First-principles data

LDA gives B substituting for Ga in alpha-Ga2O3 in R-3c (1 in 16) a calculated largest gap near EF of 2.619 eV and a calculated E_LUMO − E_HOMO of 2.619 eV. Measurements on undoped Ga2O3 (α, corundum, R-3c) find a band gap of 5.1 eV.
sX-LDA predicts that a Sn-for-Pb substitution (next to 2 S and 4 Te) in Pb6SSeTe4 in P1 (1/18 substitution) has a calculated largest gap near EF of 0.835 eV and a calculated E_LUMO − E_HOMO of 0.835 eV.
HSE06 gives an In-for-Hg substitution in ordered Mg0.75Hg0.25Te in P-43m (1/4 substitution) a calculated largest gap near EF of 1.426 eV and a maximum local spin moment of 0.152 μB.
HSE06 predicts that a P-for-O substitution (site 4 of 5) in LiHFeAsO5 in P-1 (1/20 substitution) (remark: not the ground state) has a calculated largest gap near EF of 1.584 eV, a calculated E_LUMO − E_HOMO of 1.584 eV, a total spin moment ms of the cell of 19 μB and a maximum local spin moment of 4.291 μB.
HSE06 predicts that an I-for-Cl substitution in ordered AgCl0.5Br0.5 in I-42d (1/8 substitution) has a calculated largest gap near EF of 2.525 eV and a calculated E_LUMO − E_HOMO of 2.525 eV.
HSE06 gives Ge substituting for As in CsMg4P2As in P4/mmm (1 in 4) a calculated largest gap near EF of 1.455 eV, a calculated E_LUMO − E_HOMO of 0.000 eV, a total spin moment ms of the cell of 1 μB and a maximum local spin moment of 0.213 μB.
ωB97X gives half-Heusler TiIrAs a calculated largest gap near EF of 5.981 eV and a calculated E_LUMO − E_HOMO of 5.981 eV.
HSE06 predicts that a Ru-for-Sr substitution (4-fold site) in SrHfO3 in Cmcm (1/8 substitution) (remark: doubtful) has a calculated largest gap near EF of 2.800 eV. In experiments on undoped SrHfO3 (cubic perovskite, Pm-3m), the band gap is 6.1 eV.
HSE06 gives a Co-for-vanadium substitution in scheelite-type YVO4 in I41/a (1/4 substitution) a calculated largest gap near EF of 1.798 eV, a calculated E_LUMO − E_HOMO of 1.798 eV, a total spin moment ms of the cell of 4 μB and a maximum local spin moment of 2.572 μB. In experiments on undoped YVO4 (I41/amd), the band gap is 3.5 eV.
HSE06 gives a Cd-for-Na substitution in Cs2NaLiTe2 in P-4m2 (1/4 substitution) a calculated largest gap near EF of 2.276 eV and a calculated E_LUMO − E_HOMO of 0.000 eV.
HSE06 gives Be2CdZn2Se5 in R3m a calculated largest gap near EF of 2.415 eV and a calculated E_LUMO − E_HOMO of 2.415 eV.
r2SCAN gives an In-for-Sn substitution in SnGeS2Se2 in P21/m (1/4 substitution) (remark: doubtful: the moment doesn't fit the electron count, so bands are partly filled on this k-mesh) a calculated largest gap near EF of 0.351 eV and a calculated E_LUMO − E_HOMO of 0.000 eV.
PBEsol gives ordered Sn1.5Si1.5N4 in C2 a calculated largest gap near EF of 1.233 eV and a calculated E_LUMO − E_HOMO of 1.233 eV.
HISS predicts that 4H-SiC has a calculated largest gap near EF of 3.696 eV and a calculated E_LUMO − E_HOMO of 3.696 eV. When it is measured, the band gap is 3.27 eV (4H).
DD-PBE0 gives a Mn-for-Al substitution (site 2 of 2) in rhombohedral Al4C3 (1/16 substitution) a calculated largest gap near EF of 0.938 eV, a calculated E_LUMO − E_HOMO of 0.000 eV, a total spin moment ms of the cell of 4 μB and a maximum local spin moment of 3.822 μB. As measured, undoped Al4C3 (R-3m) has a band gap of 3.0 eV (approximate value).
DD-r2SCANH predicts that a Ca-for-Ba substitution (12-fold site) in BaHf2O5 in C2/m (1/6 substitution) has a calculated largest gap near EF of 6.215 eV and a calculated E_LUMO − E_HOMO of 6.215 eV.
HSE06 gives Rb14BaAu5Br10 in I4/m a calculated largest gap near EF of 3.157 eV and a calculated E_LUMO − E_HOMO of 0.000 eV.
HSE06 gives Zn2SnSiN4 in I-4 a calculated largest gap near EF of 2.796 eV and a calculated E_LUMO − E_HOMO of 2.796 eV.
HSE06 gives a neutral K vacancy (site 2 of 2) in K2Mn3S4 in P2/c (36-atom cell) (remark: not the ground state) a calculated largest gap near EF of 2.172 eV, a total spin moment ms of the cell of 59 μB and a maximum local spin moment of 4.441 μB.
DD-r2SCANH predicts that ScGa3Al3N7 in Cm has a calculated largest gap near EF of 4.660 eV and a calculated E_LUMO − E_HOMO of 4.660 eV.
r2SCAN gives a neutral S interstitial in Mg3Zn5S8 in P3m1 (48-atom cell) a calculated largest gap near EF of 2.059 eV and a calculated E_LUMO − E_HOMO of 2.059 eV.
HSE12 gives a Bi-for-Sb substitution in Zn3SbI3 in Pm (1/4 substitution) a calculated largest gap near EF of 1.891 eV and a calculated E_LUMO − E_HOMO of 1.891 eV.
PBE0 predicts that a neutral Li antisite on the Ge site in Li2CdGeS4 in Pmn21 (32-site supercell) has a calculated largest gap near EF of 1.781 eV, a calculated E_LUMO − E_HOMO of 1.781 eV, a total spin moment ms of the cell of 1 μB and a maximum local spin moment of 0.236 μB. In the lab, undoped Li2CdGeS4 (Pmn21) shows an optical gap of 3.1 eV (at an unstated temperature, by diffuse reflectance).
HSE06+D3(BJ) gives an I-for-S substitution in GeS2 in P42/nmc (1/16 substitution) a calculated largest gap near EF of 1.870 eV and a calculated E_LUMO − E_HOMO of 0.000 eV. Experimentally, undoped GeS2 (amorphous) has an optical gap of 3.07 eV.